Computed values

With DFT-PBEsol, we obtain for AgPtCa<sub>6</sub> (space group Amm2, no. 38) (under uniaxial strain of +0.75% in the [010] direction) a mean atomic volume of 31.1 Å^3/atom. With DFT-HSE06, we obtain for CdSiPBi (space group I2<sub>1</sub>2<sub>1</sub>2<sub>1</sub>, no. 24) (under uniaxial strain of +2.4% in the [010] direction) a mean atomic volume of 26.8 Å^3/atom. With vdW-DF-C09, we obtain for AlCu<sub>4</sub>Sc (space group F-43m, no. 216) a mean atomic volume of 13.6 Å^3/atom. With DFT (LDA), we obtain for RbNaSe (space group P4/nmm) a mean atomic volume of 28.4 Å^3/atom. With vdW-DF3-opt1, we obtain for Cs2LaAgI6 (space group P-3m1) a mean atomic volume of 42.4 Å^3/atom. Calculations on AlYN<sub>2</sub> (space group P3m1, no. 156) (under uniaxial strain of +1.5% in the [1-100] direction) with DFT-PBEsol yield a mean atomic volume of 14.2 Å^3/atom. Calculations on Ca<sub>2</sub>N<sub>2</sub>S (space group C2/c, no. 15) with DFT-PBEsol yield a mean atomic volume of 16.8 Å^3/atom. Calculations on AlKSe<sub>2</sub> (space group I-42d, no. 122) with PET-OMAD-S+D3(BJ) (machine-learned potential) yield a mean atomic volume of 26.3 Å^3/atom. Calculations on ordered Hf<sub>0.5</sub>Zr<sub>0.5</sub>O<sub>2</sub> (space group Cmmm, no. 65) (at a pressure of 12 GPa) with DFT-r2SCAN yield a mean atomic volume of 12.0 Å^3/atom. Calculations on MoZnN<sub>2</sub> (space group P6<sub>3</sub>/mmc, no. 194) (+0.75% isotropic strain within the (10-10) plane) with PET-MAD-S 1.6+D3(BJ) (machine-learned potential) yield a mean atomic volume of 9.7 Å^3/atom. With DFT-PBEsol, we obtain for Sc4Ga3Si5 (space group Cm) a mean atomic volume of 16.7 Å^3/atom. With PET-OMat-S+D3(BJ) (machine-learned potential), we obtain for K2Li2SnTe4 (space group C222) a mean atomic volume of 32.4 Å^3/atom. Calculations on Cu<sub>2</sub>MgSiS<sub>4</sub> (space group Pmn2<sub>1</sub>, no. 31) (-1.2% isotropic strain within the (010) plane) with DFT-r2SCAN yield a mean atomic volume of 18.4 Å^3/atom. In the lab, unstrained Cu2MgSiS4 (Pmn21) shows a volume of 18.83 Å³/atom (293 K, diffraction). Calculations on SnIrHfLi (space group F-43m, no. 216) with DFT-PBEsol yield a mean atomic volume of 16.3 Å^3/atom. With rev-vdW-DF2, we obtain for HfAg<sub>2</sub>LiNaS<sub>4</sub> (space group P-42m, no. 111) (+1% isotropic strain within the (001) plane) a mean atomic volume of 25.3 Å^3/atom. Calculations on Ba2HgO2Br2 (space group C2/m) (+1.2% uniaxial strain along [001]) with DFT-PBEsol yield a mean atomic volume of 25.7 Å^3/atom.